First-principles data

BiTaO$_{4}$ in Cm, #8, (010) facet, thickness t = 7.9 Å | SCAN (remark: doubtful: it includes the strain energy of another functional's geometry) | specific surface energy 0.57 J/m2
ScRh$_{4}$Ga$_{3}$ in Pmmm, #47, neutral Sc$_{\mathrm{Rh}}$ center (next to 6 Ga, 6 Rh and 2 Sc), supercell size: 32 atoms, reference: pure elements | DFT (PBEsol) | defect formation energy 1.39 eV
Ti$_{2}$V$_{2}$CN$_{3}$ in R$\bar{3}$m, #166, (11$\bar{2}$0) facet, thickness t = 4.4 Å | DFT (PBEsol) | near-Fermi-level density of states (DOS, window half-width ≈ 0.2 eV) 0.594 states/eV per atom
ScCd3InO6 in R3m, Na substituting for Cd (site 2 of 3), 1 in 12 | r2SCAN+rVV10 (remark: doubtful: the moment doesn't fit the electron count, so bands are partly filled on this k-mesh) | total magnetization of the cell 0.778 μ_B | max. atomic spin moment m$_{s}$ 0.184 μ_B
AgAlSe2 in R-3m, (11-20) surface, 3.7 Å film | hybrid DFT (HSE06) | computed lowest direct bandgap 3.572 eV; vs expt.: bulk AgAlSe2 (I-42d): band gap 2.55 eV
UPtIn in P$\bar{6}$2m, #189, (10$\bar{1}$0) facet, thickness t = 6.3 Å | DFT (PBEsol) | average nearest-neighbor distance ⟨d$_{NN}$⟩ 2.768 Å | vertical distance between the film's topmost and bottommost nuclei 4.775 Å | shortest interatomic distance d$_{min}$ 2.724 Å
wolframite-type ScTaO$_{4}$ | DFT (r2SCAN) | modulus of rigidity (Hill average) 79.80 GPa | Young's modulus E in the Hill approximation 210.1 GPa | ν (Hill average) 0.316 | longitudinal acoustic velocity (polycrystalline average) 6.588 km s⁻¹ | polycrystalline transverse sound velocity 3.415 km s⁻¹ | Debye temperature from elastic constants 500.9 K
Ag$_{5}$Hg$_{4}$P$_{8}$Cl$_{5}$ in C2/m, #12, neutral V$_{\mathrm{P}}$ center (next to 1 Ag, 2 Hg and 1 P), supercell size: 44 atoms, reference: pure elements | SevenNet-l3i5 (machine-learned potential) | defect formation energy 1.47 eV
Co$_{7}$Ga$_{3}$ in C2/m, #12 | SevenNet-l3i5 (machine-learned potential) | volume 11.7 Å³/atom
In2O3 in C2/m | DFT (LDA) (remark: doubtful: it includes the strain energy of another functional's geometry) | ΔH$_{f}$ -1.86 eV/atom; vs expt.: In2O3 (Ia-3): formation enthalpy -221.3 kcal/mol (298 K)
HfTiCu$_{3}$ in P4/nmm, #129, (100) facet, thickness t = 6.3 Å | DFT (LDA) | near-Fermi-level density of states (DOS, window half-width ≈ 0.2 eV) 0.903 states/eV per atom
Mn$_{2}$Rh$_{3}$Sb in P$\bar{3}$m1, #164, (11$\bar{2}$0) facet, thickness t = 8.7 Å | DFT (PBEsol) | average nearest-neighbor distance ⟨d$_{NN}$⟩ 2.568 Å | vertical distance between the film's topmost and bottommost nuclei 6.914 Å | shortest interatomic distance d$_{min}$ 2.509 Å